GGA-PBEsol gives GaAlS3 (C2/m) a shortest interatomic contact of 2.234 Å.
SevenNet-0+D3(BJ) (machine-learned potential) predicts that SnGeSi6O16 (C2/m) has an atomic volume of 9 A^3/atom.
GGA-PBE predicts that the cotunnite-type barium fluoride(001) surface (4.0 Å film) has an electron affinity (EA) of 1.4 eV.
PET-OMat-S (machine-learned potential) predicts that neutral antisite Al on the P sublattice (next to 1 Al and 3 Ga) in ordered Ga0.5Al0.5P (R3m) (28-atom cell, from the pure elements) has an E_f of 3.2 eV.
GLLB-SC gives Mg5HgSSe5 (Cm) a CBM effective mass of 0.23 m0.
r2SCAN+rVV10 gives a sheet of 2H-WTe2 (P63/mmc) (4 layers) an ionization energy of 4.8 eV.
PBE+rVV10L predicts that a (010) thin film of ScIn2AlN4 (about 8 Å thick (on the ordered crystal's own axes)) has an electron affinity (EA) of 3.7 eV.
HSE06@PBE gives Al2O3 (R3m) a calculated bandgap energy of 5.7 eV. Experiment gives Al2O3 (hR10, R-3c) a band gap of 8.7 eV (ceramic, >99% purity).
TPSS predicts that the HfGeN2O(010) surface (Cc) (6.2 Å film) has an ionization energy of 5.0 eV.
MACE-MPA-0 (machine-learned potential) predicts that AgAlSeS (I2_12_12_1) has a Hill shear modulus of 16.02 GPa, a Young's modulus (Voigt–Reuss–Hill average) of 43.63 GPa, a maximum zone-centre phonon frequency ω_max of the modelled cell of 399.2 1/cm, an AgAlSe2–AgAlS2 mixing energy (I-42d endmembers as reference) of 10.85 meV atom⁻¹, a Hill-averaged Poisson ratio of 0.362 and a longitudinal sound speed in the polycrystalline material of 4.130 km/s.
r²SCAN predicts that CdHgBeZnS4 (Cm) has a formation energy of -0.7 eV atom⁻¹.
LDA gives the (11-20) surface of ZrVC2 (R-3m) (7.8 Å film) (remark: doubtful: it includes the strain energy of another functional's geometry) a surface energy σ of 3.3 J m⁻².
WC gives a (110) thin film of cobalt disilicide (CoSi2) (about 10 Å thick, with W for the outermost Co) a N(E) within ~0.2 eV of EF of 0.494 states/eV per atom.
PBE+D3(BJ) predicts that an atomically thin sheet of ordered Cd0.5Zn0.5Cl2 (C2/m) (2 layers) has a cleavage energy Ecl of 0.2 J m⁻².
GGA-PBEsol gives FeSeS (Pmn2_1) a K0 of 154 GPa.
LDA predicts that SnGeS3Se (C2/m) has a lattice constant a of 12.30 Å, a b-axis length of 6.981 Å and a lattice constant c of 7.260 Å.
GGA-PBE predicts that Ba3SrZr4O12 (Im-3m) has a formation energy of -3.3 eV atom⁻¹.
PBE+D3(BJ) predicts that PtS2 (P-3m1) has a lattice constant a of 3.579 Å, a lattice constant c of 4.675 Å, a ρ of 8.302 g cm⁻³, a mean nearest-neighbor separation of 2.392 Å and a mean layer spacing of 4.675 Å. Measurements on PtS2 (P-3m1) find a = 3.544, c = 5.029 Å (CdI2 type) and a density of 7.83 g/cm³.
GGA-PBE predicts that cobalt titanate (CoTiO3) (R-3) has a spin polarisation in the vicinity of the Fermi level of -99.41 % and a maximum local spin moment of 2.448 Bohr magnetons. Experiment gives it an ordered moment of 3.08 μB (ilmenite, for Co, 1.5 K, neutron powder diffraction).
GGA-PBEsol predicts that the NaSnS2(11-20) surface (R-3m) (3.8 Å film) has a work function φ of 4.3 eV.
PBE+D3(BJ) gives an atomically thin sheet of HfZr2VSe8 (C2/m) (1 layer) a work function φ of 5.5 eV.
LDA gives the (11-20) surface plane of manganese telluride (MnTe) (P6_3/mmc) (8.3 Å film) (remark: not the ground state) a N(E) within ~0.4 eV of EF of 1.100 states/eV per atom, a spin polarisation in the vicinity of the Fermi level of -29.16 % and a maximum local spin moment of 3.488 Bohr magnetons.
PET-OMAD-S (machine-learned potential) predicts that MgHg3Zn4S8 (R3m) has an atomic volume of 22 A^3/atom.
PBE+D3(BJ) gives an atomically thin sheet of Bi2Sb2S3Te3 (C2/m) (1 layer) a calculated lowest direct bandgap of 1.178 eV.